Crystal	Space group	Case	Method	Remark	Theoretical band gap E_g [eV]	observed
Cu2InO4Sc	P-3m1, No. 164	-	GW (G₀W₀@PBE)	-	1.99	-
Al2AsP	R3m, No. 160	+0.75% (0001) biaxial strain	r²SCAN+D4	-	1.80	-
C4Si3Sn	P-43m, No. 215	uniaxial strain ε = +0.8% along [111]	HSE06@PBE	-	2.44	-
TaTe8W3	Imm2, No. 44	-	rev-vdW-DF2	-	0.00	-
Bi4ClO4P	C2/m, No. 12	-	HSE06	-	1.03	-
As2LaLiV	Pmmm, No. 47	+2.4% (100) biaxial strain	LDA	-	0.00	-
GeNi8Si3	Pm, No. 6	-	PBEsol	-	0.00	-
LaIn2BO6	R32	-	HSE06	-	2.00	-
Pb3S2Se	P-3m1	-	HSE06	-	0.73	-
HfGeSi2O8	I-4m2	+1.6% biaxial strain in the (001) plane, other dimensions held	PBE0@PBE	-	3.31	-
zincblende MgTe	-	-	PBE0	-	4.05	band gap = 3.4 eV (zincblende, direct, low temperature)
HLiO	P4/nmm, No. 129	-	PBE0@PBE	-	6.93	-
AlGa2InO6	P-3m1, No. 164	-0.75% (10-10) biaxial strain	HSE06@PBE	doubtful: the step to a band edge, which was taken from another method's bands, may not hold here	3.60	-
HfGe3O8	P-42m	-	PBE0	-	4.32	-
GaInSb2	Cc, No. 9	-	PBEsol	-	0.00	Ga0.5In0.5Sb (alloy, F-43m): band gap = 0.34 eV
AuScTe2	P4/mmm, No. 123	-	PBE	-	0.00	-
O4PTa	Cmmm, No. 65	-	HSE06	doubtful: the step to a band edge, which was taken from another method's bands, may not hold here	0.00	-
Si4TaTi3	Pmmm, No. 47	+1.6% (001) biaxial strain	PBE	-	0.00	-
Cu2In2SSe3	C2, No. 5	-	WC	-	0.00	CuInS0.5Se1.5 (alloy, I-42d): band gap = 1.0 eV (film, spray pyrolysis)
CdMnTe2	Cm, No. 8	uniaxial strain ε = +3.6% along [010]	r²SCAN0	-	3.11	unstrained CdMnTe2 (alloy, F-43m): band gap = 2.2 eV (293 K, optical absorption edge)
GaNb2Rh	Pmmm, No. 47	-	PBEsol	-	0.00	-
HfO8Ti3	Cmmm, No. 65	+0.5% (001) biaxial strain	HSE06	-	3.51	-
Mo4SeTe7	P3m1, No. 156	-	rev-vdW-DF2	-	0.41	-
Al5GaP6	P3m1, No. 156	same cell size and shape as GaAl5As6	HSE06@PBE	-	2.21	-
CdMgSe2	P3m1, No. 156	-	LDA	-	1.41	-
AsAuCa	P6_3/mmc, No. 194	-	LDA	-	0.00	-
Ge3Si7	R3m, No. 160	-1% (0001) biaxial strain	PBEsol	-	0.18	Si0.7Ge0.3 (alloy, amorphous): optical gap = 1.5 eV (film, hydrogenated (a-SiGe:H), Tauc plot)
S5TeW3	-	nanosheet, under an in-plane biaxial strain of +0.75%	GFN1-xTB (tight binding)	-	1.94	-
InGaAlAs3	P3m1	-	RPBE+SOC	-	0.00	-
Sr2ZrPbO6	P4/mmm	on the lattice of Ba2ZrPbO6	HSE06@PBE	-	3.26	-
SSeV	P-6m2, No. 187	-1% (0001) biaxial strain	LDA	-	0.00	-
S4TiZr	P-4m2, No. 115	pressure: 8 GPa	rSCAN	-	0.25	-